DFT results

monoclinic Mg5CaSe6 [C2/m], under 8 GPa; r²SCAN (remark: without LO-TO splitting); highest optical phonon frequency at Γ: 352 cm^-1
Co2AsPO8 [P-1]; r²SCAN+D3(BJ); electron effective mass m*: 1.13 m_0
trigonal InAl3P3Bi [P3m1]; r²SCAN (remark: without LO-TO splitting); highest optical phonon frequency at Γ: 439 cm^-1
tetragonal Sn2Ni [I4/mcm]; HSE06; near-Fermi-level density of states (DOS, window half-width ≈ 0.4 eV): 0.336 states/eV per atom; maximum phonon frequency at Γ (simulation cell): 182.1 cm^-1
orthorhombic AgHS [Aem2], (100) in-plane biaxial strain of +0.75%; LDA (remark: doubtful: it relaxed to a cell whose proportions differ from the given one's by over 8%); total energy per atom referenced to zero strain: 0.098 meV/atom; mean in-plane stress (negative in compression): 0.108 GPa
rhombohedral Zr2CdN [R-3m]; PET-OMat-S (machine-learned potential); modulus of rigidity (Hill average): 59.22 GPa; VRH-averaged elastic modulus E: 150.1 GPa; C11: 213.4 GPa; C12: 58.98 GPa; C13: 62.39 GPa; C33: 175.5 GPa
orthorhombic SiHF3 [Cmc21]; optB86b-vdW; computed energy gap: 8.33 eV
CaSnPbTe3 [Imm2]; optB88-vdW (remark: doubtful: it includes the strain energy of another functional's geometry); E_mix (ref. CaPb2Te3 and CaSn2Te3, both Immm): 1.236 meV/atom
Au2CuSn [R3m]; SevenNet-0 (machine-learned potential); lowest optical phonon frequency at Γ (imaginary shown as negative): 59.28 cm^-1
monoclinic Ga6CuZn2Ti3 [C2/m]; r²SCAN; average distance from Zn to its 12 nearest neighbors: 2.753 Å; average distance from Cu to its 12 nearest neighbors: 2.734 Å
8H-ZnS [P63mc], (11-20) in-plane biaxial strain of +0.8%; r²SCAN (remark: without LO-TO splitting); highest optical phonon frequency at Γ: 338 cm^-1 [measured: unstrained ZnS (F-43m): highest zone-centre phonon = 278 cm⁻¹ (at 16 K, by Raman scattering)]
tetragonal Al2Ru3Ta [P4/mmm], using the TaRu3In2 cell parameters; PBEsol; computed energy gap: 0.00 eV
CaH4S2Br2 [C2/m]; PBEsol; enthalpy of formation: -0.81 eV per atom
HfSnO4 [I-4m2]; LDA; computed lowest direct bandgap: 3.365 eV
wurtzite-stannite Cu2MgSiS4, (010) in-plane biaxial strain of -2.4%; SevenNet-l3i5 (machine-learned potential); atomic volume: 18.6 A^3/atom [measured: unstrained Cu2MgSiS4 (Pmn21): volume = 18.83 Å³/atom (293 K, diffraction)]
rhombohedral ordered Cd0.6Hg0.4S [R3m]; SevenNet-l3i5+D3(BJ) (machine-learned potential); atomic volume: 25.6 A^3/atom
orthorhombic VNbTa2S8 [Pmm2]; HSE06+D3(BJ); magnetic moment: 0.16 Bohr magnetons per atom
B2 MnNi [Pm-3m]; HISS (remark: without LO-TO splitting); highest optical phonon frequency at Γ: 261 cm^-1
BaZn2Sb [P4mm]; r²SCAN; near-Fermi-level density of states (DOS, window half-width ≈ 0.2 eV): 0.513 states/eV per atom; average Fermi velocity: 4.076 10⁵ m/s; Drude plasma energy ħω_p averaged over directions: 3.090 eV; ħω_p,ab: 3.160 eV; c-axis unscreened plasma energy: 2.946 eV; directionally averaged resistivity–mean free path product: 24.63 10⁻¹⁶ Ω m²
cubic NbPbO3 [Pm-3m]; r²SCAN-L; computed energy gap: 0.00 eV
Mg2AgInSe4 [I-42m]; PET-OMAD-S (machine-learned potential); lowest optical phonon frequency at Γ (imaginary shown as negative): 46.33 cm^-1; average κL at room temperature: 2.224 W/(m K); κ_lat ⊥ c at room temperature: 2.351 W/(m K); lattice thermal conductivity in the c direction at room temperature: 1.970 W/(m K); mean κ_lat of the monoisotopic crystal at room temperature: 2.247 W/(m K)
CdSiPBi [I212121]; PBEsol; atomic volume: 26.2 A^3/atom
CdSc2ZrO [P4/mmm]; MS2; computed energy gap: 0.00 eV
rhombohedral ordered ZnIn1.5Al0.5O4 [R-3m]; PBEsol; modulus of rigidity (Hill average): 67.91 GPa; VRH-averaged elastic modulus E: 178.0 GPa; C11: 251.7 GPa; C12: 114.5 GPa; C13: 101.5 GPa